(010) ordered CdS0.25Se0.25Te0.5 surface [Cm], 8.8 Å film
functional: DFT-PBE
ionization energy: 5.49 eV

ZnCd$_{2}$Cl$_{6}$ [C2/m, monoclinic], free-standing 2D crystal, 2 layers
functional: PBEsol+D3(BJ)
conduction band minimum below the vacuum level: 4.16 eV

LiGaO2 [P4/mmm]
functional: RPBE+D3
remark: doubtful: it includes the strain energy of another functional's geometry
formation energy: -1.83 eV/atom

Ga3PAs2 [Imm2], (100) surface, 7.9 Å film
functional: DFT-PBE
remark: doubtful: it includes the strain energy of another functional's geometry
surface energy γ: 0.60 J m-2

WSSe [P$\bar{3}$m1, trigonal], free-standing 2D crystal, 1 layer
functional: PBE+D3(BJ)
remark: doubtful
conduction band minimum below the vacuum level: 3.23 eV

GaAl3O6 [R3], Sn substituting for Al (site 1 of 3), 1 in 12
functional: PBE+D3(BJ)
cell spin magnetic moment: 0.926 μ_B
largest single-site spin moment (m$_{max}$): 0.251 μ_B

delta-Al$_{3}$Ni$_{2}$(0001) surface, 19.7 Å film
functional: DFT-PBE
electronic DOS in a window of about ±0.2 eV centered on the Fermi energy: 0.262 states/eV per atom

Pd$_{2}$CaGe$_{2}$ [I4/mmm, tetragonal], substitutional silicon on the germanium site (SiGe), under -1.5% of biaxial strain in the (001) plane (on the ordered crystal's own axes), 1 in 10
functional: PET-OMat-S (machine-learned potential)
substitution energy E$_{sub}$: -0.25 eV

WSeTe [P$\bar{3}$m1, trigonal], free-standing 2D crystal, 3 layers
functional: DFT (LDA)
electron effective mass: 0.31 mₑ

GaInSe$_{2}$ [P$\bar{6}$m2, hexagonal], neutral vacant selenium site (VSe) (next to 3 In), 32-atom cell
functional: HSE06@PBE
calculated largest E$_{g}$ near the Fermi energy: 0.782 eV
calculated HOMO-LUMO energy gap ΔE$_{HL}$: 0.782 eV

Hf$_{2}$ZrC$_{2}$N [C2, monoclinic]
functional: DFT-PBE
volume: 12.5 A^3/atom

AlSc$_{2}$GaO$_{6}$ [R3, rhombohedral]
functional: RPBE
remark: doubtful: it includes the strain energy of another functional's geometry
formation energy: -2.71 eV/atom

W$_{2}$SnHfO$_{10}$ [Cm, monoclinic]
functional: rev-vdW-DF2
remark: doubtful: it includes the strain energy of another functional's geometry
ΔE$_{mix}$ vs. Pm SnWO$_{5}$ and Pm HfWO$_{5}$: -16.6 meV atom⁻¹

Mn3Fe2RuAs3 [Amm2]
functional: DFT (LDA)
net magnetic moment μ: 1.38 μB/atom

GaIn$_{2}$Sc$_{2}$N$_{5}$ [Cm, monoclinic], substitutional sulfur on the nitrogen site (SN) (site 4 of 5), 1 in 15
functional: DFT-r2SCAN
calculated largest E$_{g}$ near the Fermi energy: 1.867 eV
calculated HOMO-LUMO energy gap ΔE$_{HL}$: 0.000 eV

SnTiS$_{3}$Te [P3m1, trigonal]
functional: DFT-r2SCAN
electronic DOS in a window of about ±0.4 eV centered on the Fermi energy: 0.175 states/eV per atom

Sb$_{4}$Se$_{3}$Te$_{3}$(010) surface [C2/m, monoclinic], 4.1 Å film
functional: PET-OMat-S (machine-learned potential)
surface energy γ: 0.11 J m-2

Ba4Ta2O9 [P63/m], Nb substituting for Ta, 1 in 4
functional: DFT-PBEsol
unit-cell parameter a: 6.045 angstrom
unit cell dimension c: 16.45 angstrom
average distance from the dopant site to its 3 nearest neighbors: 1.881 angstrom
ΔV/V (per-atom volumes): -0.083 %

AlScO$_{3}$ [R3c, rhombohedral], substitutional magnesium on the aluminum site (MgAl), 1 in 8
functional: DFT-PBE
remark: doubtful: it includes the strain energy of another functional's geometry
substitution energy E$_{sub}$: 3.21 eV

In$_{3}$ScN$_{4}$ [Pm$\bar{3}$m, cubic]
functional: DFT-PBEsol
calculated largest E$_{g}$ near the Fermi energy: 0.232 eV
calculated HOMO-LUMO energy gap ΔE$_{HL}$: 0.232 eV

CuAu [Pmmn, orthorhombic]
functional: EAM (force field)
remark: doubtful: it relaxed to a cell whose proportions differ from the given one's by over 8%
volume: 14.0 A^3/atom
expt.: CuAu (P4/mmm): volume 14.39 Å³/atom (diffraction)

Al$_{4}$CoPt [I422, tetragonal]
functional: DFT-r2SCAN
calculated band gap E$_{g}$: 0.00 eV

PtFe, thin (110)-oriented layer, about 8 Å thick, with Co for the outermost Fe
functional: DFT-PBEsol
E$_{vac}$ − E$_{F}$: 5.09 eV

Ca2Cd2SbAsI2 [Fmm2]
functional: MS2
volume: 40.7 A^3/atom

LaSbTe [P4/nmm, tetragonal], neutral tellurium self-interstitial (Te$_\text{i}$), 24-atom cell, from the pure elements
functional: PET-OMat-S (machine-learned potential)
energy of formation: 3.77 eV

CdSb$_{4}$ [P2$_{1}$/c, monoclinic]
functional: RPBE
electronic DOS in a window of about ±0.2 eV centered on the Fermi energy: 0.079 states/eV per atom

low quartz (SiO$_{2}$), (0001)-oriented surface, 5.5 Å film
functional: DFT-r2SCAN
conduction band minimum below the vacuum level: 4.38 eV
expt.: SiO2 (phase not stated): electron affinity 0.9 eV

SiGeO$_{4}$ [C222$_{1}$, orthorhombic]
functional: HSE06@PBE
calculated band gap E$_{g}$: 6.32 eV

AlBN$_{2}$ [P$\bar{4}$m2, tetragonal]
functional: DFT-HSE06
calculated band gap E$_{g}$: 4.38 eV

Tl$_{2}$Y$_{6}$SiC [Fm$\bar{3}$m, cubic]
functional: PET-MAD-S 1.6 (machine-learned potential)
Debye temperature from elastic wave velocities: 295.0 K

NbVO$_{4}$(110) surface [I4$_{1}$md, tetragonal], 7.0 Å film
functional: DFT-HSE06
remark: doubtful: this k-mesh is coarse for a metal
ionization energy: 6.74 eV

Hf$_{4}$S$_{2}$Se$_{3}$Te$_{3}$ [P3m1, trigonal]
functional: r²SCAN+D3(BJ)
remark: doubtful
electronic DOS in a window of about ±0.4 eV centered on the Fermi energy: 0.111 states/eV per atom